DFT results

## niobium mononitride (space group Fm$\bar{3}$m, cubic)
TPSS results
electronic DOS in a window of about ±0.2 eV centered on the Fermi energy: 0.484 states/eV per atom

## Ba$_{2}$YTaF$_{12}$ (space group C222, orthorhombic), uniaxial [010] strain of -1%
PBEsol results
volume per atom: 15 A^3/atom

## h-MgO (space group P63/mmc)
r²SCAN results
remark: doubtful: it includes the strain energy of another functional's geometry
energy relative to the rock-salt phase: 63.45 meV/atom

## Ga$_{2}$NAs (space group R3m, rhombohedral)
PBEsol results
volume per atom: 17 A^3/atom

## Li$_{2}$TaNbO$_{6}$ (space group R$\bar{3}$, rhombohedral)
PBEsol results
theoretical electronic band gap: 2.8 eV

## GeSiO4 (space group I41md), +0.75% uniaxial strain along [001]
rigid-ion Morse (force field) results
strain energy E$_{s}$: 0.689 meV/atom
uniaxial stress (tension positive): 3.264 GPa

## In$_{4}$Ga$_{3}$As$_{7}$ (space group R3m, rhombohedral), ordering with R3m symmetry, 29% of pairs unlike
PBE results
cell length a: 4.246 Å
c-axis length: 72.95 Å
ρ: 5.216 g/cm3
avg. NN distance r$_{NN}$: 2.564 Å

## ZrSiO4 (space group Cmmm), on the lattice of GeSiO4
rigid-ion Morse (force field) results
remark: without LO-TO splitting
highest Γ-point phonon frequency: 1282 1/cm
experimental value: unstrained ZrSiO4 (zircon, tetragonal, I41/amd): highest zone-centre phonon = 1008 cm⁻¹ (Raman spectroscopy)

## HgZn3S4 (space group P3m1), -1.5% biaxial strain in the (0001) plane
PBE results
out-of-plane strain ε$_{⊥}$ for the (0001) orientation: 0.951 %

## Cu$_{2}$InAlO$_{4}$ (space group P$\bar{3}$m1, trigonal), uniaxial [1$\bar{1}$00] strain of +1.2%
PBE results
lowest ω$_{opt}$(Γ) (< 0 if imaginary): 51.81 1/cm

## manganese metal (space group Fm$\bar{3}$m, cubic), P = 6 GPa
LDA results
electronic DOS in a window of about ±0.2 eV centered on the Fermi energy: 1.363 states/eV per atom
mean carrier speed at the Fermi energy: 4.389 10⁵ m/s

## PtPdNiSi (space group Pmc2$_{1}$, orthorhombic)
PET-OMat-S (machine-learned potential) results
Voigt–Reuss–Hill shear modulus: 44.40 GPa
isotropic Young's modulus in the Voigt–Reuss–Hill (VRH) scheme: 122.8 GPa
Voigt-Reuss-Hill Poisson ratio ν$_{VRH}$: 0.382
longitudinal acoustic velocity (polycrystalline average): 4.500 km/s
speed of sound (shear waves, polycrystal): 1.964 km/s
θ$_{D}$^el: 273.9 K

## 6H-silicon carbide, initial space group P63mc, form 1
PBEsol results
energy relative to the Imm2 phase: -658.9 meV/atom

## Mo$_{2}$RuCuAl$_{8}$ (space group Pmm2, orthorhombic), biaxially strained by +2% in the (001) plane, cell otherwise fixed
PET-OMAD-S (machine-learned potential) results
strain energy E$_{s}$: 13.00 meV/atom
⟨σ$_{∥}$⟩ (tension positive): 5.698 GPa

## Sr2HfSnO6 (space group C2/m)
PBE results
distance from hafnium to the closest atom in its first coordination shell: 2.081 Å
longest Hf–X distance (X = first-shell neighbor): 2.085 Å

## TaNbMo$_{2}$Ni$_{12}$ (space group Pmm2, orthorhombic)
MACE-MPA-0 (machine-learned potential) results
remark: without LO-TO splitting
highest Γ-point phonon frequency: 242 1/cm

## LiScMn2O4 (space group Pmmm)
PBE results
electronic DOS in a window of about ±0.4 eV centered on the Fermi energy: 0.288 states/eV per atom
largest local magnetic moment (spin contribution): 2.883 Bohr magnetons

## Li2Co3NbO8 (space group R-3m)
vdW-DF-cx results
volume per atom: 10 A^3/atom

## ZrTi$_{3}$Si$_{2}$Ge$_{2}$ (space group Pm, monoclinic), biaxially strained by +1.6% in the (010) plane, cell otherwise fixed
LDA results
theoretical electronic band gap: 0.0 eV

## AlBNAs (space group R3m, rhombohedral)
PBE+SOC results
theoretical minimum direct band gap: 0.685 eV

## Sb3B5N8 (space group P3m1)
r2SCAN+D3(BJ) results
volume per atom: 12 A^3/atom

## cubic barium tin oxide
r²SCAN results
formation enthalpy: -2.5 eV per atom

## GeSi$_{3}$O$_{8}$ (space group Immm, orthorhombic), (010)-plane biaxial strain: +3%
PBEsol results
longest Si–X distance (X = first-shell neighbor): 1.938 Å
out-of-plane strain ε$_{⊥}$ for the (010) orientation: -0.958 %

## SbNbSe4 (space group Cmmm)
LDA results
formation enthalpy: -0.3 eV per atom